A15 OsMo3, -1.2% biaxial strain in the (001) plane by PET-OMat-S (machine-learned potential) (remark: without LO-TO splitting) → highest optical phonon frequency at Γ 287 1/cm
NbKSe3 (R3m), at 4.5 GPa by revPBE → calculated electronic band gap 0.0 eV
MoSSe, 2D sheet by DFT (LDA) (remark: doubtful) → valence band maximum below the vacuum level 5.5 eV
ScY3O6 (Cmc2_1) by PW91 → calculated electronic band gap 3.8 eV
Sb2O2BrI (P4mm) by MACE-MPA-0+D3(BJ) (machine-learned potential) → lowest ω_opt(Γ) (< 0 if imaginary) -42.78 1/cm
rock-salt sodium bromide by DFT-PBEsol → calculated minimum direct band gap 4.081 eV [measured: band gap 7.5 eV (NaCl structure)]
La2Au2GeSn (P3m1) by DFT-PBE → ΔEf -0.9 eV atom⁻¹
Al3NSb2 (P3m1), -3.6% biaxial strain in the (0001) plane, other dimensions held by DFT-PBE (remark: doubtful) → electronic DOS g(EF) 0.397 states/eV per atom, strain energy per atom 22.28 meV per atom
Ni2AsSb (P-6m2), at 4 GPa by MACE-MPA-0 (machine-learned potential) → lowest ω_opt(Γ) (< 0 if imaginary) 130.0 1/cm
NaRbSe (F-43m) by GW (G₀W₀@LDA) → calculated electronic band gap 3.1 eV
ZrHfGe2O8 (P2) by DFT-PBE → ΔEf -2.4 eV atom⁻¹
NaIO2H2 (Cmcm) by vdW-DF2 → electron effective mass m* 0.73 m₀
CoIrMn2Ge2 (P-6m2) by DFT (LDA) → net magnetic moment μ 0.9 μB per atom
Pb3HfZr2O9 (P4/mmm) by SevenNet-l3i5 (machine-learned potential) (remark: without LO-TO splitting) → highest optical phonon frequency at Γ 718 1/cm
MgO (Fm-3m), +1.2% biaxial strain in the (111) plane by rigid-ion Morse (force field) → volume per atom 10 Å³ per atom [measured: unstrained MgO (Fm-3m): volume 9.34 Å³/atom (diffraction)]
GeSi5N8 (R-3m), -1.5% biaxial strain in the (0001) plane by HSE06@PBE → calculated electronic band gap 3.9 eV
cubic SRO by DFT-PBE → cell length a 3.963 Å, density 6.315 g/cm^3, mean nearest-neighbour distance 2.146 Å, minimum first-shell distance around Sr 2.802 Å, largest Sr–ligand distance in the first coordination shell 2.802 Å [measured: SrRuO3 (orthorhombic perovskite, Pnma): density 6518 kg/m³]
PdPtGeSi (Pmn2_1), +2% uniaxial strain along [001], other dimensions held by DFT-PBE → calculated electronic band gap 0.0 eV
CrB-type YGe (Cmcm) by DFT (LDA) → lowest ω_opt(Γ) (< 0 if imaginary) 110.9 1/cm
Sn4Si4C5Ge3 (P3m1), +1.2% biaxial strain in the (0001) plane by rev-vdW-DF2 → relative change in the (0001) interplanar spacing -0.198 %
HfZr3O8 (I-42m), -1.2% biaxial strain in the (001) plane by SevenNet-0 (machine-learned potential) → strain energy per atom 5.288 meV per atom, average in-plane stress (tensile positive) -6.116 GPa
HfSiS (P4/nmm), +2% biaxial strain in the (001) plane by DFT-PBE (remark: without LO-TO splitting) → highest optical phonon frequency at Γ 332 1/cm
iron monoantimonide (FeSb) (P6_3/mmc) by PET-OMat-S (machine-learned potential) → volume per atom 17 Å³ per atom
PtHfS4 (P2/m) by DFT (LDA) → harmonic mean of the directional hole effective masses 0.562 m₀
Mo3WSe6Te2 (P3m1) by DFT-r2SCAN (remark: doubtful: it includes the strain energy of another functional's geometry) → ΔEf -0.6 eV atom⁻¹
Rh3Si2 (P-3m1), +1% biaxial strain in the (0001) plane by DFT-PBEsol → lowest ω_opt(Γ) (< 0 if imaginary) 169.6 1/cm
NbPb2InO6 (P4/mmm) by SevenNet-l3i5 (machine-learned potential) → ΔEf -1.7 eV atom⁻¹
lanthana (La2O3) (Ia-3), on the lattice of Gd2O3 by DFT-r2SCAN → electron effective mass m* 0.73 m₀
NiAg3 (Pm-3m) by rSCAN (remark: doubtful) → DOS within ~0.2 eV of EF 0.452 states/eV per atom
cobalt aluminide (CoAl) (Cm), -2% biaxial strain in the (010) plane by DFT-PBEsol (remark: doubtful) → strain energy per atom 9.308 meV per atom
PbCdO2 (P4mm), at 3 GPa by GLLB-SC (remark: doubtful) → electron effective mass m* 0.72 m₀
Ga2InP2As (P3m1), at 4 GPa by DFT-r2SCAN → lowest ω_opt(Γ) (< 0 if imaginary) 47.92 1/cm